* TiPtAl in P63/mmc, #194, +2.4% axial strain along [11-20] at fixed cross-section: PET-MAD-S 1.6 (machine-learned potential) (remark: without LO-TO splitting) highest phonon wavenumber at q = 0 (without LO–TO splitting) 324 cm^-1
* Pd2In3 in P-3m1, #164: HSE06 hybrid DFT (remark: doubtful: the k-mesh, or the interpolation on it, may be too coarse; without LO-TO splitting) highest phonon wavenumber at q = 0 (without LO–TO splitting) 185 cm^-1
* TiO2(B) in C2/m, +1% uniaxial strain along [001]: r2SCAN meta-GGA (remark: without LO-TO splitting) highest phonon wavenumber at q = 0 (without LO–TO splitting) 844 cm^-1; vs experimental value: TiO2 (C2/m): highest zone-centre phonon = 857 cm⁻¹ (nanostructure, Raman spectroscopy)
* TiNbMo2 in Fm-3m: DFT-LDA (remark: without LO-TO splitting) highest phonon wavenumber at q = 0 (without LO–TO splitting) 279 cm^-1
* CdHg3S4 in P-43m, #215: DFT (PBEsol) (remark: without LO-TO splitting) highest phonon wavenumber at q = 0 (without LO–TO splitting) 278 cm^-1
* ZnHOF in Pmn21, #31: r2SCAN meta-GGA (remark: without LO-TO splitting) highest phonon wavenumber at q = 0 (without LO–TO splitting) 3535 cm^-1
* PtNi3Ge2 in P4mm, #99: DFT (PBEsol) (remark: without LO-TO splitting) highest phonon wavenumber at q = 0 (without LO–TO splitting) 309 cm^-1
* Cs2Ag2TiS4 in C222, #21: r2SCAN meta-GGA (remark: without LO-TO splitting) highest phonon wavenumber at q = 0 (without LO–TO splitting) 409 cm^-1
* Ru5GeSi4 in P4/mmm, #123: SevenNet-l3i5 (machine-learned potential) (remark: without LO-TO splitting) highest phonon wavenumber at q = 0 (without LO–TO splitting) 352 cm^-1
* MgNbGa2 in P4/mmm, #123: PET-OMAD-S (machine-learned potential) (remark: without LO-TO splitting) highest phonon wavenumber at q = 0 (without LO–TO splitting) 303 cm^-1
* GaAl2B2N5 in Cm, #8, +5.4% shear, axes [001] and [010]: DFT (PBEsol) (remark: without LO-TO splitting) highest phonon wavenumber at q = 0 (without LO–TO splitting) 998 cm^-1
* InAlGa2Sb4 in Amm2, #38: r2SCAN meta-GGA (remark: without LO-TO splitting) highest phonon wavenumber at q = 0 (without LO–TO splitting) 313 cm^-1
* Sc2Se2Te in Immm, #71: DFT (PBEsol) (remark: without LO-TO splitting) highest phonon wavenumber at q = 0 (without LO–TO splitting) 253 cm^-1
* fluorite-type PtAl2 in Fm-3m, +2.4% uniaxial strain along [111]: rev-vdW-DF2 (remark: without LO-TO splitting) highest phonon wavenumber at q = 0 (without LO–TO splitting) 287 cm^-1
* Na2InGaTe4 in I-42m: r2SCAN meta-GGA (remark: without LO-TO splitting) highest phonon wavenumber at q = 0 (without LO–TO splitting) 217 cm^-1
* BaCdO2 in P3121, #152: WC (remark: without LO-TO splitting) highest phonon wavenumber at q = 0 (without LO–TO splitting) 547 cm^-1
* HfZrMoAu in F-43m: BEEF-vdW (remark: without LO-TO splitting) highest phonon wavenumber at q = 0 (without LO–TO splitting) 184 cm^-1
* Be2ZnCdS4 in Pc: DFT (PBEsol) (remark: without LO-TO splitting) highest phonon wavenumber at q = 0 (without LO–TO splitting) 569 cm^-1
* SnPtS2Te2 in P2/m: r²SCAN+D3(BJ) (remark: without LO-TO splitting) highest phonon wavenumber at q = 0 (without LO–TO splitting) 315 cm^-1
* Mg2Zn3O5 in I-4m2, #119, under biaxial strain of -3% in the (001) plane: DFT (PBEsol) (remark: without LO-TO splitting) highest phonon wavenumber at q = 0 (without LO–TO splitting) 644 cm^-1
* In4PAsSb2 in R3m: DFT (PBEsol) (remark: without LO-TO splitting) highest phonon wavenumber at q = 0 (without LO–TO splitting) 289 cm^-1
* TiAgZnGa in P4mm, #99: DFT (PBEsol) (remark: without LO-TO splitting) highest phonon wavenumber at q = 0 (without LO–TO splitting) 232 cm^-1
* Zr4Si2CN in P-3m1, #164: DFT (PBEsol) (remark: without LO-TO splitting) highest phonon wavenumber at q = 0 (without LO–TO splitting) 575 cm^-1
* BeZn2CdTe4 in P-42m, #111: r2SCAN meta-GGA (remark: without LO-TO splitting) highest phonon wavenumber at q = 0 (without LO–TO splitting) 398 cm^-1